First-principles data

intermetallic Mn<sub>6</sub>GaSn (space group P-6m2), +1.6% [0001] uniaxial strain | MACE-MPA-0 (machine-learned potential) | strain energy per atom 1.453 meV/atom | axial stress under uniaxial loading (tensile positive) 2.177 GPa
Sc<sub>2</sub>ZrAs<sub>2</sub>S<sub>2</sub> (space group Pmmm), +3% equibiaxial strain in (010) | LDA | calculated energy gap 0.00 eV
CsCl-type LiHg (space group Pm-3m), -0.75% uniaxial strain along [110] | PBE | volume 17.2 Å^3/atom [measured: unstrained LiHg (Pm-3m): volume 17.76 Å³/atom (diffraction)]
intermetallic Y<sub>4</sub>Pd<sub>4</sub>GaBi (space group P4/m) | LAK | calculated energy gap 0.00 eV
PbGe3 (space group P63mc), on the lattice of SnGe3 | LAK | density of states N(E) averaged over approximately E<sub>F</sub> ± 0.2 eV 0.089 states/eV per atom
AsI<sub>3</sub> (space group P-31m) | PET-OMAD-S+D3(BJ) (machine-learned potential) | G<sub>H</sub> 10.10 GPa | E<sub>VRH</sub> 25.42 GPa | elastic constant C<sub>11</sub> 41.90 GPa | elastic constant C<sub>12</sub> 10.05 GPa | elastic constant C<sub>13</sub> 6.92 GPa | elastic constant C<sub>33</sub> 29.39 GPa
ordered Cd<sub>0.5</sub>Zn<sub>0.5</sub>Se (space group P-4m2) | PBE | volume 26.6 Å^3/atom
Nb<sub>2</sub>CO<sub>2</sub>, nanosheet | PBE | calculated energy gap 0.00 eV
silver bismuth oxide AgBiO<sub>2</sub> (space group R-3m) | PBE (remark: doubtful: it includes the strain energy of another functional's geometry) | E − E(P4mm) -192.9 meV/atom
wurtzite LiCl | PBEsol (remark: without LO-TO splitting) | highest optical phonon frequency at Γ 368 1/cm [measured: LiCl (Fm-3m): highest zone-centre phonon 201 cm⁻¹ (film, far-infrared transmission)]
intermetallic Nb<sub>2</sub>MoRu<sub>9</sub> (space group P4/mmm) | PBEsol | volume 14.2 Å^3/atom
SnGe2Si2 (space group Cm), +1% biaxial strain in the (001) plane | SevenNet-0 (machine-learned potential) | strain energy per atom 1.204 meV/atom | mean biaxial stress (tension positive) 0.794 GPa
barium titanium tin oxide Ba<sub>2</sub>TiSnO<sub>6</sub> (space group Pmm2), +1.6% [001] uniaxial strain | r2SCAN | longest Ti–X distance (X = first-shell neighbor) 2.035 angstrom | mean strain normal to the load axis -0.347 %
GaVCSn (space group P3m1) | PBE | volume 17.3 Å^3/atom
tantalum tungsten carbide Ta<sub>3</sub>WC<sub>4</sub> (space group R-3m), +1% [0001] uniaxial strain | PET-MAD-S 1.6 (machine-learned potential) | volume 10.9 Å^3/atom
ordered Ta<sub>0.5</sub>Nb<sub>0.5</sub>Sb (space group Imm2) | PET-MAD-S 1.6+D3(BJ) (machine-learned potential) | B<sub>0</sub> 123 GPa
CsAuBr₂Cl (space group Cm), (100) biaxial strain, ε = +2% | HSE06@PBE | calculated minimum direct band gap 0.898 eV
CdZn<sub>3</sub>SeTe<sub>3</sub> (space group P3m1) | MACE-MPA-0 (machine-learned potential) | E<sub>f</sub> -0.50 eV atom⁻¹
KAl4O6I (space group P6/mmm) | PBEsol | E<sub>f</sub> -2.24 eV atom⁻¹
InAl3As4 (space group P-4m2) | PBE | volume 24.9 Å^3/atom
Ta2MoVC4 (space group C2/m), +1% biaxial strain in the (001) plane | r2SCAN | lattice constant a 10.28 angstrom | cell length b 3.133 angstrom | lattice parameter c 5.355 angstrom | calculated density 10.90 g/cm3 | average nearest-neighbor distance 2.165 angstrom | smallest first-neighbour distance of carbon 2.147 angstrom
mercury gallium arsenide HgGa<sub>2</sub>As<sub>2</sub> (space group Cmmm) | PBEsol (remark: doubtful) | density of states N(E) averaged over approximately E<sub>F</sub> ± 0.2 eV 0.383 states/eV per atom
LaScSi2O7 (space group C2) | PBE | average of the 6 shortest interatomic distances from the La site 2.448 angstrom
zirconium tantalum carbide ZrTaC<sub>2</sub> (space group Imma) | PW91 | E<sub>f</sub> -0.89 eV atom⁻¹
K3NaTe2O6 (space group P-3) | PBEsol | hole effective mass (harmonic mean over directions) 1.927 m_0
BeGeAs2 (space group R3m) | PBEsol | volume 19.6 Å^3/atom
PdFe (space group R-3m), on the lattice of NiFe | r2SCAN | calculated energy gap 0.00 eV
MoSTe, sheet, +1.5% biaxial strain in its plane | HSE06@PBE | calculated minimum direct band gap 1.847 eV
LiPt<sub>4</sub>PBi<sub>2</sub> (space group P4/mmm) | PBEsol | volume 23.7 Å^3/atom
ordered Si<sub>0.5</sub>Ge<sub>0.5</sub> (space group P6<sub>3</sub>/mmc), cell parameters taken from SiSn | optB86b-vdW | density of states N(E) averaged over approximately E<sub>F</sub> ± 0.2 eV 0.571 states/eV per atom
Ga2AsSb (space group P3m1), on the lattice of In2AsSb | PET-MAD-S 1.6 (machine-learned potential) (remark: without LO-TO splitting) | highest optical phonon frequency at Γ 193 1/cm
CdAgCu2 (space group P4/mmm) | PBEsol (remark: doubtful) | average nearest-neighbor distance 2.707 angstrom